First-principles data

According to HSE06, Cs2AuCuSe2 in C2/m has a calculated Eg of 2.5 eV.
At the HSE06 level, triclinic Mo2ZnMnO8 in P-1 (2 + 2 superlattice) shows a calculated Eg of 2.0 eV.
According to vdW-DF, cubic magnesium oxide in Fm-3m has a calculated Eg of 4.4 eV. As measured, it has a band gap of 7.67 eV (rocksalt, direct).
At the revTPSS level, orthorhombic ruthenium diboride shows a calculated Eg of 0.0 eV. Measurements on it find a band gap of 0 eV (orthorhombic layered, puckered boron honeycomb, metallic, no gap).